With optPBE-vdW, we obtain for tetragonal NiBiIn₄ in P4/mmm, #123 a mean atomic volume of 26.8 Å³/atom.

With TM, we obtain for trigonal Al₂MoVN₄ in P3m1, #156 a mean atomic volume of 9.0 Å³/atom.

With GGA-PBEsol, we obtain for monoclinic CaMg₅Se₆ in C2/m, #12 (biaxially strained by -0.5% in the (100) plane) a mean atomic volume of 20.9 Å³/atom.

With GAM, we obtain for rhombohedral KIrSe₂ in R-3m, #166 a mean atomic volume of 24.1 Å³/atom.

With SOGGA11, we obtain for monoclinic Rb₂AuCuSe₂ in C2/m, #12 a mean atomic volume of 43.0 Å³/atom.

Calculations on cubic AlTe in F-43m, #216 with rev-vdW-DF2 yield a mean atomic volume of 34.8 Å³/atom.

Calculations on trigonal Li₂TeF₆ in P-31m, #162 with LDA yield a mean atomic volume of 10.9 Å³/atom.

With HISS+SOC, we obtain for orthorhombic Hf₃BN₂ in Immm, #71 a mean atomic volume of 12.2 Å³/atom.

Calculations on rhombohedral ZnSe in R3m, #160 with SevenNet-0 (machine-learned potential) yield a mean atomic volume of 23.7 Å³/atom. As measured, ZnSe (F-43m) has a volume of 22.55 Å³/atom (diffraction).

Calculations on monoclinic LuB in P2₁/m, #11 with GGA-PBEsol yield a mean atomic volume of 16.0 Å³/atom.

Calculations on rhombohedral HfTi₂Se₆ in R-3, #148 with r²SCAN+D3(BJ)-ATM yield a mean atomic volume of 23.2 Å³/atom.

With r²SCAN, we obtain for tetragonal Li₂HgTe₂ in I4/mmm, #139 a mean atomic volume of 30.5 Å³/atom.

With HSE06, we obtain for Ba3HgN2O in P4/mmm a mean atomic volume of 23.1 Å³/atom.

Calculations on La3Zn2Ge in Cmmm with BEEF-vdW yield a mean atomic volume of 27.0 Å³/atom.

Calculations on tetragonal ZrTiNi₂Ge₄ in P4mm, #99 with HSE06 yield a mean atomic volume of 15.2 Å³/atom.

With r²SCAN, we obtain for tetragonal LiBO₂ in I-42d, #122 a mean atomic volume of 7.1 Å³/atom. As measured, LiBO2 (P21/c) has a volume of 9.26 Å³/atom (diffraction).

Calculations on tetragonal Hg₂ZnSeTe₂ in I-4m2, #119 with HSE06 yield a mean atomic volume of 31.2 Å³/atom.

Calculations on tetragonal B₃As₂Sb in I-4m2, #119 (under an applied pressure of 2.5 GPa) with GGA-PBEsol yield a mean atomic volume of 14.7 Å³/atom.

With GGA-PBEsol, we obtain for monoclinic YScSe₂ in Cm, #8 a mean atomic volume of 21.5 Å³/atom.

With MACE-MPA-0 (machine-learned potential), we obtain for tetragonal Sc₂GaAlN₄ in I-4, #82 (biaxially strained by +1.6% in the (001) plane) a mean atomic volume of 12.9 Å³/atom.

Calculations on rhombohedral SnSi₃Ge₄ in R3m, #160 with GGA-PBEsol yield a mean atomic volume of 23.0 Å³/atom.

With GGA-PBEsol, we obtain for cubic SrAl₂Y in Fm-3m, #225 a mean atomic volume of 25.5 Å³/atom.

With PET-OMat-S (machine-learned potential), we obtain for tetragonal FeIr₃ in P4/mmm, #123 (biaxially strained by +1.5% in the (001) plane) a mean atomic volume of 14.1 Å³/atom.

With PET-MAD-S 1.6 (machine-learned potential), we obtain for Ca2Ru2GaSi in P4mm a mean atomic volume of 20.9 Å³/atom.